DFT results

Q: What does HSEsol give for Ga2TeSe in R3m (at 4 GPa)?
A: The computed direct gap E_g,dir is 0.893 eV.
Experimentally, GaTe0.5Se0.5 (alloy, monoclinic, C2/m) has a band gap of 1.8 eV (nanostructure, photoluminescence).

Q: What does optB88-vdW give for Au2 Br1 I1 in No. 109?
A: The computed direct gap E_g,dir is 2.088 eV.